Computed values

RbKAu2 in Fm-3m, at 1 GPa by DFT-PBEsol → volume per atom 29.4 Å³/atom
ScAgSe2 in P212121 by DFT-PBEsol → volume per atom 21.3 Å³/atom
ordered In₀.₇₅Ga₀.₂₅N in P3m1, No. 156 by GFN1-xTB (tight binding) → volume per atom 16.1 Å³/atom
Ge3Si3N8 in R3, -0.75% uniaxial strain along [0001] by DFT-PBE → volume per atom 10.6 Å³/atom
CrNbO₄ (chromium niobium oxide) in Cmmm, No. 65 by DFT-PBEsol → volume per atom 10.6 Å³/atom
VSn₂NbS₈ (vanadium tin niobium sulfide) in P2/m, No. 10 by PBE+D3(BJ) → volume per atom 20.2 Å³/atom
GeSi₅C₆ in P3m1, No. 156 by DFT-PBEsol → volume per atom 10.6 Å³/atom
ordered In₀.₈Al₀.₂Sb in Imm2, No. 44, at p = 1 GPa by PBEsol+D3(BJ) → volume per atom 32.2 Å³/atom
Cs2CuBiBr6 in P4/mmm by DFT-PBEsol → volume per atom 33.6 Å³/atom
HfZr₂TiO₈ (hafnium zirconium titanium oxide) in I-4, No. 82, +2% (001) biaxial strain by MACE-MPA-0+D3(BJ) (machine-learned potential) → volume per atom 11.5 Å³/atom
AuTlTe₂ (gold thallium telluride) in I-4m2, No. 119, -0.75% (001) biaxial strain by DFT (r2SCAN) → volume per atom 30.4 Å³/atom
NaSmS2 in P4/mmm by DFT-PBE → volume per atom 23.4 Å³/atom
MgIn₂O₄ (magnesium indium oxide) in I4/mmm, No. 139 by DFT (r2SCAN) → volume per atom 11.5 Å³/atom
cubic TiF₃ by CHGNet 0.3.0 (machine-learned potential) → volume per atom 15.4 Å³/atom; vs experiment: TiF3 (R-3c): volume = 14.53 Å³/atom (diffraction)
hexagonal-diamond Ge in P63/mmc, +3% uniaxial strain along [11-20] by RPBE → volume per atom 25.1 Å³/atom; vs experiment: unstrained Ge (Fd-3m): volume = 22.63 Å³/atom (diffraction)
2H-SnS2 in P-3m1, +0.5% biaxial strain in the (0001) plane by PBE+D3(BJ) → volume per atom 22.6 Å³/atom